LDA gives Sr₂MgH₆ in P-3m1, #164 a V/N of 11.2 A^3/atom. PBEsol gives CsAcTe2 in Cmcm a V/N of 44.3 A^3/atom. SOGGA11 gives ZrFeH in Pmma, #51 a V/N of 11.8 A^3/atom. PBEsol gives CaTi₂Ga₄ in I4/mmm, #139 a V/N of 17.3 A^3/atom. PBEsol gives Ca₂WSeO₈ in P2/c, #13 a V/N of 12.5 A^3/atom. PBEsol gives SrAg₂GeS₄ in I222, #23 a V/N of 21.7 A^3/atom. PBEsol gives Nb₂W₂Mo₃ in C2/m, #12 a V/N of 16.0 A^3/atom. PBEsol predicts that MgTi₂Ni₃ in P4/mmm, #123 has a V/N of 13.6 A^3/atom. rMS-RPBEl predicts that BeHg₃Te₄ in I-42m, #121 has a V/N of 31.8 A^3/atom. r2SCAN predicts that TiWCoPtSi₄ in Cm, #8 has a V/N of 13.9 A^3/atom. r2SCAN predicts that PdIn in C2/m has a V/N of 18.7 A^3/atom. TM gives Cs2Pt3S4 in Fmmm a V/N of 26.0 A^3/atom. When Cs2Pt3S4 (Fmmm) is measured, the volume is 26.22 Å³/atom (diffraction).